Task: estimate the r²SCAN+D3(BJ)+SOC result for GaAl3N2P2 (Cmm2).
Answer: atomic volume 14.8 Å3/atom

Task: estimate the HISS result for MgScNO (P4/mmm).
Answer: atomic volume 10.4 Å3/atom

Task: estimate the HISS result for F2Fe2OPb2S2 (I4/mmm) (-3% biaxial strain in the (001) plane).
Answer: atomic volume 16.2 Å3/atom

Q: What does DFT-PBEsol give for Rh2CdPb3 (Fmmm)?
A: The atomic volume is 22.9 Å3/atom.

Q: What does DFT-r2SCAN give for Al4As4CdTe (R3m)?
A: The atomic volume is 24.9 Å3/atom.

Task: estimate the SevenNet-0 (machine-learned potential) result for CdHg2Zn2Te5 (R3m).
Answer: atomic volume 33.7 Å3/atom

Task: estimate the DFT-HSE06 result for CdInSc2 (Fm-3m).
Answer: atomic volume 22.1 Å3/atom

Q: What does HSE12s give for Al4PtSn (P4/mmm)?
A: The atomic volume is 19.7 Å3/atom.

Task: estimate the BEEF-vdW result for ordered W0.75Mo0.25SO (Pm) (-2% uniaxial strain along [100]).
Answer: atomic volume 15.8 Å3/atom

Task: estimate the DFT-r2SCAN result for Cs3Rb5Te4 (Pm).
Answer: atomic volume 49.6 Å3/atom

Task: estimate the DFT-r2SCAN result for Br6Cs2LiSb (Fm-3m).
Answer: atomic volume 34.1 Å3/atom

Q: What does r²SCAN+SOC give for D1a Ni4W (+2% uniaxial strain along [100])?
A: The atomic volume is 11.4 Å3/atom.
In experiments on unstrained Ni4W (I4/m), the volume is 11.67 Å³/atom (diffraction).